r2SCAN predicts that B5CLa (space group P4mm, tetragonal) has a volume of 9.8 Å3/atom.
r2SCAN gives As2BaCuMn (space group P4/nmm, tetragonal) a volume of 22.2 Å3/atom.
r²SCAN+D4 predicts that molybdenum sulfide selenide (MoSeS) (space group P-3m1, trigonal) has a volume of 19.4 Å3/atom.
r2SCAN predicts that Mg3Rh3Sb (space group R-3m, rhombohedral) has a volume of 17.1 Å3/atom.
r²SCAN+U predicts that Ni16MnSn15O48 (space group R3) has a volume of 11.1 Å3/atom.
HSE06 gives N2TlY3 (space group P63/mmc, hexagonal) a volume of 18.8 Å3/atom.
r2SCAN predicts that Ga7Re(BF4)8 (space group P1) has a volume of 14.3 Å3/atom.
r²SCAN+rVV10 predicts that Cs2CuNbSe4 (space group Fddd, orthorhombic) has a volume of 33.0 Å3/atom. When it is measured, the volume is 33.39 Å³/atom (293 K, diffraction).
r²SCAN+rVV10 predicts that Y3Cu3Sb4 (space group I-43d) has a volume of 21.6 Å3/atom.
r2SCAN predicts that Ba2Bi2O5 (space group P21/c) has a volume of 18.9 Å3/atom.
r2SCAN gives LaO6RhTe (space group P-31c, trigonal) a volume of 13.7 Å3/atom.
r²SCAN+rVV10 predicts that SrCe2Cu4Ge4 (space group Immm) has a volume of 19.6 Å3/atom.
r2SCAN gives Ge3Te4 (space group R-3m, rhombohedral) a volume of 28.1 Å3/atom.
PBEsol predicts that CoGaY (space group Pnma, orthorhombic) has a volume of 17.1 Å3/atom.
r2SCAN gives Al2MgN4Sn (space group I-42m, tetragonal) a volume of 12.0 Å3/atom.
r²SCAN+D4 gives GeXe15N16H16O48F32 (space group Cm) a volume of 14.5 Å3/atom.
r2SCAN gives YbRe3O12 (space group P63/m) a volume of 16.3 Å3/atom. When YbRe3O12 (P63/m) is measured, the volume is 16.42 Å³/atom (diffraction).
r2SCAN gives ordered CuIn0.5Al0.5Te0.5S1.5 (space group P1, triclinic) a volume of 21.7 Å3/atom.
r2SCAN gives Ir4Tl9Y11 (space group Cmmm, orthorhombic) a volume of 24.8 Å3/atom.
r2SCAN gives NaPt2Zn4 (space group P42/mnm, tetragonal) a volume of 16.7 Å3/atom.
r2SCAN predicts that ScFeGe (space group P-62m) has a volume of 16.3 Å3/atom.
r2SCAN predicts that Ba2La2Se5 (space group Cmcm) has a volume of 34.1 Å3/atom.
r2SCAN gives CaPd3Sn2 (space group C2/m, monoclinic) a volume of 20.5 Å3/atom.
r2SCAN predicts that AsMo2Ni (space group C2/m, monoclinic) has a volume of 14.0 Å3/atom.
r²SCAN0 predicts that Cs24Pr7TiO24 (space group Cm) has a volume of 27.8 Å3/atom.
r²SCAN+U gives Ba7Mg2Mn3V2O20 (space group R-3m) a volume of 14.1 Å3/atom.
r2SCAN predicts that As12Tc2W (space group C2/c, monoclinic) has a volume of 18.6 Å3/atom.
r²SCAN+rVV10 gives InIrO4 (space group P2/c, monoclinic) a volume of 11.7 Å3/atom.
r²SCAN+rVV10 predicts that Cd2SeTe2Zn (space group Cmc21, orthorhombic) has a volume of 30.1 Å3/atom.
HSE06 gives monoclinic MoO6Y2 a volume of 12.7 Å3/atom. Measurements on it find a volume of 12.70 Å³/atom (diffraction).
r2SCAN gives Cu2GaSc6 (space group Immm, orthorhombic) a volume of 20.3 Å3/atom.
r²SCAN+D4 gives silicon monotelluride (SiTe) (space group Pnma, orthorhombic) a volume of 26.9 Å3/atom.